Experiment gives unstrained CuGaS2 (phase not stated) a band gap of 2.5 eV (single crystal, approximate). Calculations on CuGaS2 (copper gallium sulfide) (space group P4/mmm) (ε_[001] = +1%, uniaxial) with DFT-PBEsol yield a theoretical band gap of 0.0 eV.
Experiment gives Zr3O (R-3c) a volume of 17.83 Å³/atom (diffraction). Calculations on Zr3O (space group R32) with DFT-PBE yield a volume of 18 Å³ per atom.
With DFT-PBEsol, we obtain for zinc-blende Si0.5Ge0.5 a volume of 21 Å³ per atom.
Calculations on ZrMoSe4 (space group P2/m) with DFT (LDA) yield a magnetic moment of 0.0 μB per atom.
Calculations on a sheet of YVS6 (+4.8% biaxial strain in its plane) with DFT-PBEsol (remark: doubtful) yield an energy relative to the unstrained cell of 18.46 meV/atom and a mean in-plane stress, positive in tension of 3.014 N/m.
Calculations on a two-dimensional crystal of In6TeS5 (uniaxially strained by -1.5% along a shortest lattice vector) with SevenNet-0 (machine-learned potential) yield an energy relative to the unstrained cell of 0.902 meV/atom and a uniaxial stress, positive in tension of -0.572 N/m.
With DFT (LDA), we obtain for Ga3Al2Sb5 (space group R3m) (+3% uniaxial strain along [1-100], other dimensions held) an energy relative to the unstrained cell of 8.054 meV/atom and a uniaxial stress, positive in tension of 2.987 GPa.
With DFT-PBEsol, we obtain for LiMgAs (space group P4/nmm) a lowest optical phonon at the zone centre (negative if imaginary) of 108.0 cm⁻¹.
Calculations on CoPtAl2 (space group P2/m) (sheared by +0.75% between the [100] and [010] axes) with DFT-PBEsol yield a density of states within about 0.4 eV of the Fermi level of 0.429 states/eV per atom, an energy relative to the unstrained cell of 0.263 meV/atom and a shear stress of 0.871 GPa.
With MACE-MPA-0 (machine-learned potential), we obtain for ordered Cd0.5Zn0.5O (space group P4/nmm) a formation energy of -1.0 eV per atom.
With rev-vdW-DF2, we obtain for Sr2Sn2As3Cl3 (space group Cm) (-2.25% biaxial strain in the (100) plane, other dimensions held) an energy relative to the unstrained cell of 7.341 meV/atom and a mean in-plane stress, positive in tension of -1.856 GPa.
With DFT-PBE, we obtain for RbCaI3 (space group Pnma) (remark: doubtful) a hole mass (harmonic mean over directions) of 0.944 m_e.